First-principles data

DFT-r2SCAN run on tetragonal Fe2B finished: volume = 9.1 Å³ per atom [experiment: volume 9.24 Å³/atom (diffraction)]
optB88-vdW run on Er2CdS4 [Fd-3m] finished: volume = 24.9 Å³ per atom [experiment: volume 24.42 Å³/atom (diffraction)]
rVV10 run on antifluorite Na2S finished: elastic constant C33 = 55.9 GPa, elastic constant C44 = 18.1 GPa, elastic constant C66 = 18.1 GPa [experiment: C44 21.3 GPa (antifluorite)]
optB88-vdW run on fluorite-type PbF2 finished: lattice constant a = 5.956 Å [experiment: a = 5.94 Å]
vdW-DF-cx run on K2Ca(CO3)2 [R-3m] finished: calculated band gap = 4.54 eV
vdW-DF2, Reuss's bound, as under hydrostatic pressure run on 1T-VSe2 finished: bulk modulus = 26 GPa [experiment: bulk modulus 46.5 GPa (1T trigonal, 300 K, high-pressure powder x-ray diffraction)]
DFT-r2SCAN run on cubic BaTiO3 finished: lattice constant a = 4.006 Å [experiment: a = 4 Å (cubic perovskite, approximate)]
vdW-DF3-opt2 run on D023 ZrAl3 [#139] finished: lattice constant a = 4.000 Å, lattice constant c = 17.264 Å [experiment: a = 4.014, c = 17.32 Å (tetragonal)]
vdW-DF-cx run on matlockite-type BaClF [P4/nmm] finished: elastic constant C33 = 67.6 GPa, elastic constant C44 = 21.1 GPa, elastic constant C66 = 26.1 GPa [experiment: C33 65.6 GPa (sound velocities), C44 20.4 GPa (sound velocities), C66 23.8 GPa (sound velocities)]
r2SCANh run on CrBr3 [#148] finished: spin moment of Cr = 2.90 μB [experiment: ordered moment 2.74 μB (rhombohedral layered, for Cr, 6 K, neutron powder diffraction)]
HSEsol run on PdPb2 [I4/mcm] finished: volume = 22.6 Å³ per atom [experiment: volume 22.95 Å³/atom (diffraction)]
RPBE run on GaBr3 [#14] (remark: it relaxed far from the starting structure) finished: formation energy = -0.89 eV per atom [experiment: GaBr3 (phase not stated): formation enthalpy -92.4 kcal/mol (298 K)]